Calculated properties

compound, space group, case, theory, remark, result, observed
tetragonal Mg4KAs3, "P4/mmm, tetragonal", -, AM05, -, incompressibility 27 GPa, -
Co3Ni, Pm-3m, at 6 GPa, DFT-r2SCAN, -, net magnetic moment μ 1.55 Bohr magnetons per atom, -
monoclinic Zn2SnTl2Te4, "C2/m, monoclinic", -, DFT-r2SCAN, -, calculated band gap 0.55 eV, -
tetragonal In3Sc2Sr, "P4/mmm, tetragonal", -, PET-MAD-S 1.6 (machine-learned potential), -, average volume per atom 25.5 Å³ per atom, -
tetragonal ZnPdLaSi2, "I-4m2, tetragonal", cell parameters taken from LaPdZnGe2, DFT-HSE06, -, lowest Γ-point phonon frequency excluding acoustic modes (imaginary reported as negative) 80.24 cm-1, -
Mg2Nb2S7, C2/m, -, DFT-HSE06, -, mean nearest-neighbour (NN) distance of magnesium for a coordination number of 6 2.628 Å, -
tetragonal SnSi2, "I-4m2, tetragonal", -1% equibiaxial strain in (001), DFT-HSE06, -, calculated direct band gap 0.884 eV, -
rhombohedral Ti3La4O12, "R-3, rhombohedral", +1.2% equibiaxial strain in (11-20), DFT-r2SCAN, -, c-axis lattice parameter 26.53 Å; theoretical density 6.224 g/cm3; mean distance to the closest neighbouring atom 2.022 Å; d_min(Ti–first shell) 1.864 Å; longest center-to-vertex distance in the Ti coordination polyhedron 2.127 Å; perpendicular strain ε⊥ along the (11-20) normal -0.838 %, "unstrained Ti3La4O12 (12R, R-3): a = 5.551, c = 26.178 Å"
rhombohedral Sb2Se2Te, "R3m, rhombohedral", uniaxial strain ∥ [1-100]: +2.4%, rVV10, -, average volume per atom 30.3 Å³ per atom, unstrained Sb2Se2Te (R3m): volume 28.79 Å³/atom (diffraction)
monoclinic magnesium sesquicarbide (Mg2C3), "C2/m, monoclinic", uniaxial strain ∥ [001]: +2.4%, DFT-r2SCAN, -, strain energy 1.528 meV atom⁻¹; uniaxial stress σ (positive in tension) 1.888 GPa, -
AgO, P42/mmc, -, DFT-r2SCAN, -, calculated band gap 0.00 eV, "AgO (monoclinic, P21/c): band gap 0.7 eV"
orthorhombic Al4Ga3Zn, "Imm2, orthorhombic", -, PET-OMAD-S (machine-learned potential), -, formation enthalpy 0.05 eV atom⁻¹, -
CaMgYWO6, Cm, -, MACE-MPA-0 (machine-learned potential), without LO-TO splitting, highest Γ-point phonon frequency 720 cm-1, -
wurtzite GaSb, P63mc, -, DFT-HSE06, doubtful: it includes the strain energy of another functional's geometry, formation enthalpy -0.24 eV atom⁻¹, GaSb (F-43m): formation enthalpy -41.8 kJ/mol (298 K)
Ba3B2Ti3O12, P-62m, "+1.6% biaxial strain in the (0001) plane, other dimensions held", PET-OMat-S+D3(BJ) (machine-learned potential), -, "strain energy 6.408 meV atom⁻¹; average in-plane normal stress (+ tensile, − compressive) 4.687 GPa", -
cubic ZrAg3NaTe4, "P-43m, cubic", -, DFT-PBEsol, -, effective mass of electrons 1.00 m_0, -
cubic InIr7, "Fm-3m, cubic", -, DFT-HSE06, -, formation enthalpy 0.01 eV atom⁻¹, -
tetragonal ordered Cd0.25Hg0.5Zn0.25Te, "P-4m2, tetragonal", -2% equibiaxial strain in (110), DFT-PBEsol, -, lowest Γ-point phonon frequency excluding acoustic modes (imaginary reported as negative) 22.22 cm-1, -
YZrZn4, F-43m, on the lattice of YZrAl4, DFT-r2SCAN, without LO-TO splitting, highest Γ-point phonon frequency 204 cm-1, -
rhombohedral GaBP2, "R3m, rhombohedral", "ε_biax = +3% in the (0001) plane, all other strains zero", DFT-PBEsol, -, calculated direct band gap 0.989 eV, -
cubic Mg4Te3O, "P-43m, cubic", -, SevenNet-0 (machine-learned potential), -, longitudinal wave speed cL in a polycrystal 4.100 km s⁻¹; transverse elastic wave velocity in the polycrystal 1.853 km s⁻¹; Debye temperature ΘD from the average sound velocity 206.1 K, -
Ga2AlN2P, P3m1, -2% biaxial strain in the (11-20) plane, DFT-PBEsol, -, "DOS within ~0.2 eV of EF 0.088 states/eV per atom; direction-averaged Drude plasma frequency 2.054 eV; (ρλ)_avg over directions 56.87 10⁻¹⁶ Ω m²; strain energy 9.981 meV atom⁻¹; average in-plane normal stress (+ tensile, − compressive) -5.926 GPa", -
rhombohedral TlK2AsCl6, "R3, rhombohedral", +1.6% equibiaxial strain in (11-20), DFT-r2SCAN, without LO-TO splitting, highest Γ-point phonon frequency 255 cm-1, -
orthorhombic NbZr2, "Cmcm, orthorhombic", -, DFT-PBEsol, -, average volume per atom 20.4 Å³ per atom, -
tetragonal Sc2CuAgSe4, "I-42m, tetragonal", -, DFT-r2SCAN, without LO-TO splitting, highest Γ-point phonon frequency 274 cm-1, -
trigonal Mo2Si, "P-3m1, trigonal", -, DFT-PBEsol, -, "DOS within ~0.2 eV of EF 0.649 states/eV per atom; average electron speed at the Fermi level 5.578 10⁵ m/s; direction-averaged Drude plasma frequency 6.728 eV; bare in-plane plasma frequency ωp,ab 6.193 eV; Drude plasma energy ħω_p along the c axis 7.686 eV; (ρλ)_avg over directions 7.185 10⁻¹⁶ Ω m²", -
cubic SnCoMn2, "F-43m, cubic", -, PET-OMat-S (machine-learned potential), -, lowest Γ-point phonon frequency excluding acoustic modes (imaginary reported as negative) 168.8 cm-1, -
Ga2Al2N3P, Cmm2, +0.5% biaxial strain in the (001) plane, DFT-HSE06, -, average volume per atom 13.0 Å³ per atom, -
monoclinic MgAu2SiSe2Te2, "C2, monoclinic", -, AM05, -, calculated band gap 1.50 eV, -
tetragonal manganese gallate (MnGa2O4), "I-4, tetragonal", -, DFT (LDA), -, formation enthalpy -1.84 eV atom⁻¹, -
orthorhombic AgAuCaGe2, "F222, orthorhombic", -, DFT-r2SCAN, -, DOS within ~0.4 eV of EF 0.294 states/eV per atom, -
tetragonal LiNaTe, "P42/mmc, tetragonal", -, TPSS, -, effective mass of electrons 0.24 m_0, -